DFT results

VCo2LiO6 (No. 12) was studied in PBE+U, where its formation energy equals -1.78 eV atom⁻¹.

Within GGA-PBEsol, AlGaInP3 (No. 156) is found to have a formation energy of -0.36 eV atom⁻¹.

2H-gallium antimonide (starting prototype: wurtzite) was studied in GGA-PBEsol, where its formation energy equals -0.12 eV atom⁻¹. As measured, GaSb (F-43m) has a formation enthalpy of -42 kJ/mol (298 K, thermochemical tables).

Zr2SrBaO6 (No. 25) was studied in LAK (remark: doubtful: it includes the strain energy of another functional's geometry), where its formation energy equals -3.64 eV atom⁻¹.

TiSnPb2O6 (No. 25) was studied in SevenNet-0 (machine-learned potential), where its formation energy equals -1.88 eV atom⁻¹.

Pb3CoS4 (No. 65) was studied in r²SCAN (remark: not the ground state; doubtful: it includes the strain energy of another functional's geometry), where its formation energy equals -0.46 eV atom⁻¹.

Within GGA-PBEsol, cubic perovskite cesium cadmium fluoride is found to have a formation energy of -2.45 eV atom⁻¹.

Within SCAN, SnZrGe2O8 (No. 65) is found to have a formation energy of -2.28 eV atom⁻¹.

Within GGA-PBE, Na2CoGaO4 (P-3m1) is found to have a formation energy of -1.55 eV atom⁻¹.

MnTiCaSrO6 (No. 47) was studied in GGA-PBE (remark: doubtful: it includes the strain energy of another functional's geometry), where its formation energy equals -2.89 eV atom⁻¹.

Within TPSS, Al2NiRu (No. 123) (remark: doubtful: it includes the strain energy of another functional's geometry) is found to have a formation energy of -0.69 eV atom⁻¹.

Within r²SCAN, ZnSnSeTe (No. 123) is found to have a formation energy of -0.29 eV atom⁻¹.

Ga2NiTe4 (No. 111) was studied in GGA-PBE, where its formation energy equals -0.20 eV atom⁻¹.

AuBr (P63mc) was studied in optB88-vdW (remark: doubtful: it includes the strain energy of another functional's geometry), where its formation energy equals -0.03 eV atom⁻¹. When AuBr (phase not stated) is measured, the formation enthalpy is -14 kJ/mol (298 K).

PtNiGeSi (No. 6) was studied in GGA-PBE, where its formation energy equals -0.48 eV atom⁻¹.

IrMg3 (No. 194) was studied in PET-MAD-S 1.6 (machine-learned potential), where its formation energy equals -0.34 eV atom⁻¹.